Computed values

According to LC-ωPBE, K2EuGeSe5 (P21/c) (structure relaxed with r2SCAN+rVV10) has a calculated VBM–CBM gap of 6.61 eV. In the lab, it shows a band gap of 1.84 eV (monoclinic).
At the r2SCANh level, orthorhombic samarium orthochromite (remark: 4f levels left out) shows a calculated VBM–CBM gap of 3.88 eV.
According to DFT-PBE, monoclinic Li2ZrO3 (C2/c) has a calculated VBM–CBM gap of 3.94 eV. As measured, it has a smallest direct gap of 5.5 eV (powder, UV-vis diffuse reflectance).
According to PBE0, AgBiP2Se6 (R-3) (on the r2SCAN+rVV10 structure) has a calculated VBM–CBM gap of 2.66 eV. As measured, AgBiP2Se6 (R-3) has a band gap of 1.6 eV (an indirect gap, at 20 K, by optical transmission, on a thin flake).
According to vdW-DF3-opt2, layered perovskite lanthanum dititanate (P21) has a calculated VBM–CBM gap of 2.85 eV. Experimentally, it has a band gap of 3.8 eV (monoclinic perovskite).
According to hybrid DFT (HSE06), Ag2MoI4O14 (C2/c) has a calculated VBM–CBM gap of 3.62 eV.
At the r2SCANh level, double perovskite lanthanum magnesium titanate (structure from r2SCAN relaxation) shows a calculated VBM–CBM gap of 4.61 eV.
According to rev-vdW-DF2, orthorhombic BWO (Pca21) has a calculated VBM–CBM gap of 2.10 eV.